First-principles data

Calculations on carbon (Fd-3m, cubic) (on the r2SCAN structure) with r2SCAN with independent particles and HSE06's gap yield an optical permittivity ε_opt of 5.30. In experiments on it, the electronic permittivity is 5.5 (diamond). Calculations on Heusler Ni2TiGa (Fm-3m, cubic) with MS2 yield a volume per atom of 12.3 A^3/atom. As measured, Ni2TiGa (Fm-3m) has a volume of 12.71 Å³/atom (diffraction).